Simulation summary

Hf1 Pt1 Se2 Te2 in P3m1, no. 156, neutral Te self-interstitial (Te(i)), supercell size: 24 atoms by r²SCAN+rVV10 -> density of states N(E) averaged over approximately E_F ± 0.4 eV 0.311 states/eV per atom
Ag3 Tl1 in Fm-3m, no. 225 by MACE-MPA-0 (machine-learned potential) -> highest Γ-point phonon frequency of the simulation cell 105.1 cm⁻¹
CsK3Ag4O4 in Imm2 by DFT (PBEsol) (remark: doubtful) -> reciprocal of the direction-averaged inverse hole effective mass 2.477 m0
niobia in Pmmn, no. 59, (010) slab, d_slab = 6.5 Å by DFT (PBE) -> E_vac − E_VBM 5.83 eV; vs observed: Nb2O5 (phase not stated): ionisation energy = 7.79 eV
TiMo2WFe8 in P3m1 by r2SCAN meta-GGA (remark: doubtful: it includes the strain energy of another functional's geometry) -> mixing energy relative to TiMo3Fe8 and TiW3Fe8 in the P3m1 structure -0.377 meV/atom
Al1 Mg1 in R-3m, no. 166, (10-10) slab, d_slab = 7.0 Å by SevenNet-0 (machine-learned potential) -> surface energy σ 0.59 J/m2
copper(II) oxide, (101) film, ~8 Å thick by r2SCAN meta-GGA -> work function 5.46 eV
V2NbN3 in P-6m2, neutral N vacancy (next to 3 Nb and 3 V), 24-atom cell by DFT-LDA -> density of states N(E) averaged over approximately E_F ± 0.4 eV 0.396 states/eV per atom
beta-gallia, (100) slab, d_slab = 11.9 Å by HSE06@PBE -> calculated E_gap 3.95 eV; vs observed: bulk Ga2O3 (β, C2/m): optical gap = 4.7 eV (single crystal, (100) face, UV transmission)
layered hexagonal AlN in P63/mmc, (11-20) surface, 6.6 Å film by RPBE -> E_vac − E_VBM 4.76 eV; vs observed: AlN (P63mc): ionisation energy = 9.5 eV (air-exposed epitaxial film, unchanged after sputter and anneal, synchrotron ARUPS)
Hf1 Se2 Sn1 Te2 in Pm, no. 6, sheet, 1 monolayer by DFT-LDA -> density of states N(E) averaged over approximately E_F ± 0.2 eV 0.209 states/eV per atom
ordered ZrNCl0.75Br0.25, sheet by r²SCAN+D3(BJ)-ATM (remark: doubtful) -> electron affinity 4.53 eV
ordered Cd0.2Hg0.2Zn0.6S in R3m, no. 160 by DFT (PBEsol) (remark: without LO-TO splitting) -> highest phonon wavenumber at q = 0 (without LO–TO splitting) 339 cm⁻¹
In1 S2 Se2 Ta1 in Pm, no. 6, sheet, 2-layer slab by DFT-LDA (remark: doubtful: the gap is so narrow that the bands may be crossed or inverted) -> calculated E_gap 0.07 eV
GeBiSbSe4 in R3m by DFT-LDA -> reciprocal of the direction-averaged inverse hole effective mass 0.346 m0
Co1 Mo2 in I4/mcm, no. 140 by EAM (force field) -> Hill shear modulus 126.9 GPa, VRH-averaged elastic modulus E 326.1 GPa, elastic stiffness constant C11 415.5 GPa, elastic stiffness constant C12 192.5 GPa, elastic stiffness constant C13 169.6 GPa, elastic stiffness constant C33 380.1 GPa
S1 Se1 W1 in Cm, no. 8 by DFT (PBE) -> reciprocal of the direction-averaged inverse hole effective mass 0.721 m0
ordered AlP0.25As0.75 in Pmm2, no. 25 by PET-OMAD-S (machine-learned potential) -> Hill shear modulus 37.19 GPa, VRH-averaged elastic modulus E 94.94 GPa, highest Γ-point phonon frequency of the simulation cell 409.0 cm⁻¹, Voigt-Reuss-Hill Poisson ratio ν_VRH 0.277, calculated Vickers hardness (empirical relation) 5.615 GPa, longitudinal acoustic velocity (polycrystalline average) 5.956 km s⁻¹
Hf3Ti2CN4 in R3m, Pb substituting for Ti (site 1 of 2), 16.7% Pb by DFT (PBE) -> density of states N(E) averaged over approximately E_F ± 0.4 eV 0.313 states/eV per atom
SmSI-type hafnium chloronitride, ε_biaxial = +1.6%, strain plane (0001) in the ordered-cell basis by PBE+D3(BJ) -> lattice parameter along the a axis 3.631 Å, lattice constant c 27.34 Å; vs observed: unstrained HfNCl (R-3m): a = 3.577, c = 27.711 Å (single crystal, single-crystal X-ray diffraction)
Co2 Fe1 Ni4 in R-3m, no. 166 by MACE-MPA-0 (machine-learned potential) -> elastic stiffness constant C44 81.24 GPa
Ga1 Sb1 Se2 Te1 in R3m, no. 160 by DFT-LDA -> volume 25.1 A^3/atom
ordered KCl0.5Br0.5 in R-3m, no. 166, Se on the Cl site (SeCl), 25% Se-doped by revPBE+D3 -> net spin magnetisation per cell 1 μB, maximum local spin moment 0.897 μB
ordered LiCl0.5Br0.5 in P3m1, no. 156, neutral Li self-interstitial (Li(i)), 36-atom supercell, referenced to the pure elements by MACE-MPA-0 (machine-learned potential) -> formation energy -0.54 eV